DFT results

FrGaO2 in I-42d, on the lattice of FrInO2; PET-MAD-S 1.6+D3(BJ) (machine-learned potential) (remark: doubtful); lowest Γ-point phonon frequency excluding acoustic modes (imaginary reported as negative) 42.29 cm-1
Pt2Cu3Ag3 in Fmmm; PET-OMAD-S (machine-learned potential); mean atomic volume 14.3 Å³/atom
MgCd3S3Se in Cm; DFT (r2SCAN); formation energy per atom -1.00 eV atom⁻¹
RbK3N4F2 in Cm, at 5 GPa; DFT (r2SCAN); mean atomic volume 16.7 Å³/atom
Ga2Al2TeS3Se2 in P1; hybrid DFT (HSE06); lowest Γ-point phonon frequency excluding acoustic modes (imaginary reported as negative) 61.60 cm-1
Mg3Cd3S4Te2 in P3m1; DFT-PBEsol; lowest Γ-point phonon frequency excluding acoustic modes (imaginary reported as negative) 21.50 cm-1
LiBC4As4 in P-43m; DFT-PBEsol; electron band mass 5.28 m_e
Zn4S2SeTe in Pm, under uniaxial strain of -0.8% in the [100] direction; DFT (LDA); E_strain 0.502 meV atom⁻¹; tension-positive uniaxial stress -0.957 GPa
ordered CdS0.5Se0.5 in I41/amd; TM; formation energy per atom -0.56 eV atom⁻¹
AlMoPt6 in P4/mmm; hybrid DFT (HSE06) (remark: doubtful: it includes the strain energy of another functional's geometry); formation energy per atom -0.53 eV atom⁻¹
VRh3Ga2 in P4/mmm; DFT-PBEsol; bulk modulus K 229 GPa
fluorite CdF2, under uniaxial strain of -0.75% in the [111] direction; rSCAN; theoretical VBM–CBM gap 3.59 eV [observed: unstrained CdF2 (Fm-3m): band gap 7.8 eV (an indirect gap, at an unstated temperature)]
LuZr3In2 in P-3m1; DFT (r2SCAN); lowest Γ-point phonon frequency excluding acoustic modes (imaginary reported as negative) 67.67 cm-1
TiIr7 in Fm-3m; MS-B86bl; formation energy per atom -0.39 eV atom⁻¹
RbKNaP in F-43m; DFT-PBEsol; hole effective mass (harmonic mean over directions) 0.382 m_e; arithmetic mean of the Voigt and Reuss shear moduli 4.66 GPa; aggregate Young's modulus Y (VRH) 12.97 GPa; elastic stiffness c11 32.27 GPa; elastic stiffness c12 14.02 GPa
Sc4As3Te in Cmmm; hybrid DFT (HSE06); electronic density of states near the Fermi level (within about 0.2 eV) 0.231 states/eV per atom; arithmetic mean of the Voigt and Reuss shear moduli 58.55 GPa; aggregate Young's modulus Y (VRH) 143.7 GPa; Poisson's ratio νH in the Hill approximation 0.227; vL (polycrystal) 5.680 km/s; isotropic aggregate VS 3.376 km/s
L12 CrNi3 in Pm-3m; PBEsol+DMFT; largest screened d-shell local moment in the paramagnetic phase 2.752 μB; largest instantaneous d-shell magnetic moment 3.233 μB
Al3NbO7 in Cmcm; hybrid DFT (HSE06); lowest Γ-point phonon frequency excluding acoustic modes (imaginary reported as negative) -183.3 cm-1
Rb2NaLiS2 in P-4m2; evGW@r2SCAN; theoretical VBM–CBM gap 5.23 eV
MnSb2 in I4/mcm; DFT-PBEsol; elastic stiffness c13 43.76 GPa; elastic stiffness c33 141.8 GPa; elastic stiffness c44 16.78 GPa; maximum zone-centre phonon frequency ω_max of the modelled cell 199.4 cm-1; maximum local spin moment 2.789 μB; Poisson's ratio νH in the Hill approximation 0.306 [observed: MnSb2 (Pnnm): ordered moment 2.7 μB (for Mn, 4 K, powder neutron diffraction)]
CsZnTlH4 in I4mm; hybrid DFT (HSE06); lowest Γ-point phonon frequency excluding acoustic modes (imaginary reported as negative) -445.0 cm-1
BaCaScNbO6 in F-43m; DFT (LDA) (remark: doubtful: it includes the strain energy of another functional's geometry); excess enthalpy over a mechanical mixture of Fm-3m Ba2ScNbO6 and Fm-3m Ca2ScNbO6 9.188 meV atom⁻¹
ScMnAsO in P4/nmm, (001) biaxial strain, ε = -0.5%; DFT (r2SCAN); electronic density of states near the Fermi level (within about 0.2 eV) 0.448 states/eV per atom; spin polarization near the Fermi level 14.03 %; maximum local spin moment 3.624 μB; E_strain 0.397 meV atom⁻¹; average in-plane stress (tensile positive) -0.815 GPa
Rb2KTlI4 in P2/m; r2SCAN+rVV10+SOC; mean atomic volume 45.4 Å³/atom
NbRu2Pt in P4/mmm; PET-MAD-S 1.6 (machine-learned potential); arithmetic mean of the Voigt and Reuss shear moduli 146.9 GPa; aggregate Young's modulus Y (VRH) 368.7 GPa; elastic stiffness c11 391.5 GPa; elastic stiffness c12 172.4 GPa; elastic stiffness c13 189.1 GPa; elastic stiffness c33 369.7 GPa
TaMo2S2Se4 in P3m1; rVV10; bulk modulus K 46 GPa
NaSnAs in R3m; DFT (r2SCAN); hole effective mass (harmonic mean over directions) 0.393 m_e
Au5In in P4/mmm; PET-OMAD-S (machine-learned potential); formation energy per atom -0.06 eV atom⁻¹
Mg2ZnO3 in P4/nmm, under uniaxial strain of +1.5% in the [100] direction; DFT (r2SCAN); c 12.62 Å; mass per unit volume 4.715 g/cm³; mean nearest-neighbor separation 2.091 Å; minimum first-shell distance around Mg 2.078 Å; maximum distance from Mg to its first-shell neighbors 2.127 Å; average strain perpendicular to the loading direction -0.328 %
tetragonal PtS, under uniaxial strain of +1% in the [100] direction; DFT (r2SCAN); theoretical Eg (direct) 0.763 eV [observed: unstrained PtS (tetragonal, B17, P42/mmc): optical gap 0.8 eV (polycrystal)]
MoSi2-type HfPd2; DFT (r2SCAN); mean atomic volume 16.8 Å³/atom
CsHSe in P21/m; DFT-PBEsol (remark: without LO-TO splitting); highest Γ-point phonon frequency 2295 cm-1